Measurements on Si (Fd-3m) find a linear thermal expansion coefficient of 2.6 10⁻⁶/K (300 K).
Q: What does DFT (PBEsol) give for β-tin silicon (remark: doubtful)?
A: The basal-plane linear expansion coefficient α_⊥ at 300 K is 4.806 ppm/°C.